Calculated properties

- IrPtAg2 (#25): PBEsol calculated band gap 0.00 eV
- Ti2SnO6 (#21): HSE06 calculated band gap 5.02 eV
- Ti6GaAl5 (#12), (001) surface plane, 11.8 Å thick film: PBEsol calculated band gap 0.00 eV
- Rb5H4Cl (#139), (001) surface plane, 12.4 Å thick film: HSE06@PBE calculated band gap 3.63 eV
- BaScAlB2O7 (#146): PBE calculated band gap 4.53 eV
- Ca2NI (#166), (11-20) surface plane, 5.6 Å thick film: RPBE calculated band gap 0.63 eV
- AgTeSe2 (#139): r²SCAN calculated band gap 0.00 eV
- Cd2ZnCl6 (#12): HSE06@PBE calculated band gap 4.88 eV
- δ′-LiAl3 (#221), (111) surface plane, 14.0 Å thick film: PBE+D3 calculated band gap 0.00 eV
- NiCu4 (#12): r²SCAN calculated band gap 0.00 eV [lab value: Cu0.8Ni0.2 (alloy): band gap 0 eV (metallic, no gap)]
- GaAl2N2As (#4): HSE06@PBE calculated band gap 2.89 eV
- Ge2SnN4 (#122): GLLB-SC calculated band gap 1.94 eV
- CuGaSSe (#9), (010) surface plane, 11.5 Å thick film: LDA calculated band gap 0.99 eV [lab value: bulk CuGaSSe (I-42d): band gap 2.08 eV (experimental value quoted from Samanta)]
- FeRu3 (#194), (0001) surface plane, 10.4 Å thick film: PBEsol (remark: doubtful) calculated band gap 0.00 eV
- BaLaBi (#44), (010) surface plane, 10.4 Å thick film: PBE calculated band gap 0.00 eV
- Cd2Zn3Se2Te3 (#160), (11-20) surface plane, 8.7 Å thick film: PBE calculated band gap 1.48 eV